Within LAK, 3R-ZrCl2 (space group R3m) is found to have a calculated least direct gap of 1.59 eV.

hexagonal perovskite Ba5Ta4O15 was studied in r²SCAN0, where its energy of formation equals -3.35 eV per atom.

Within SCAN, cuprostibite (dicopper antimonide) is found to have a volume of 15.9 Å³ per atom. As measured, it has a volume of 16.28 Å³/atom (diffraction).

Within DFT (PBEsol), orthorhombic sodium magnesium trifluoride (NaMgF3) (space group Pnma) is found to have a volume of 11.3 Å³ per atom. Experiment gives it a volume of 11.15 Å³/atom (25 K, diffraction).

Within HSE06, corrected for spin-orbit coupling, tetrahedrite Cu12Sb4S13 is found to have an energy of formation of -0.31 eV per atom. Experiment gives it a formation enthalpy of -929.8 kJ/mol (powder, 298 K, EMF with a Cu+ solid electrolyte).

Within MS2, anatase TiO2 (space group I41/amd) (remark: without LO-TO splitting) is found to have a top optical phonon of 633 cm⁻¹. In the lab, TiO2 (I41/amd) shows a highest zone-centre phonon of 639 cm⁻¹ (anatase, powder, Raman).

Within r²SCAN0, KF (space group Fm-3m) is found to have a lattice constant a of 5.297 Å. Measurements on KF (Fm-3m) find a = 5.347 Å (298 K).

marcasite-type RuAs2 (space group Pnnm) was studied in PBE+D3, where its energy of formation equals -0.42 eV per atom.

B11 TiAg was studied in BLYP, where its lattice constant a equals 2.965 Å and its lattice constant c equals 8.379 Å. Measurements on it find a = 2.903 Å.

Within revPBE, orthorhombic BaHgS2 (space group Pmc21) is found to have an energy of formation of -1.10 eV per atom.

Within MS2, apatite pentacalcium fluoride triphosphate is found to have an energy of formation of -3.09 eV per atom. As measured, it has a formation enthalpy of -13744 kJ/mol for Ca10(PO4)6F2 (fluoroapatite, single crystal, 298 K).

Bi2I4O13 (space group P212121) was studied in r2SCAN meta-GGA, where its cohesive energy equals 3.07 eV per atom.